According to G₀W₀@r2SCAN, laurionite (lead hydroxychloride) has a G0W0 onset of fast impact ionisation for electrons of 8.16 eV, a calculated G₀W₀ bandgap E_g entering the impact ionisation rates of 5.29 eV and a one-shot GW lifetime of electrons 15 eV above the bottom of the conduction band of 0.92 fs.
At the G₀W₀@r2SCAN level, ordered In0.5Al0.5Te [I4/mcm, No. 140] shows a G0W0 onset of fast impact ionisation for electrons of 5.34 eV, a calculated G₀W₀ bandgap E_g entering the impact ionisation rates of 0.63 eV, an onset energy of fast impact ionization for holes (G0W0) of 4.1 eV and a one-shot GW lifetime of electrons 15 eV above the bottom of the conduction band of 0.50 fs.
At the G₀W₀@r2SCAN level, CsZr2As3O12 [R-3c, No. 167] shows a G0W0 onset of fast impact ionisation for electrons of 10.01 eV, a calculated G₀W₀ bandgap E_g entering the impact ionisation rates of 7.61 eV, an onset energy of fast impact ionization for holes (G0W0) of 17.6 eV and a one-shot GW lifetime of electrons 15 eV above the bottom of the conduction band of 2.31 fs.
According to G₀W₀@r2SCAN, zircon-type scandium phosphate [I41/amd, No. 141] has a G0W0 onset of fast impact ionisation for electrons of 9.88 eV, a calculated G₀W₀ bandgap E_g entering the impact ionisation rates of 8.02 eV, an onset energy of fast impact ionization for holes (G0W0) of 18.7 eV and a one-shot GW lifetime of electrons 15 eV above the bottom of the conduction band of 1.56 fs. As measured, it has an optical gap of 7.0 eV (single crystal, excitonic).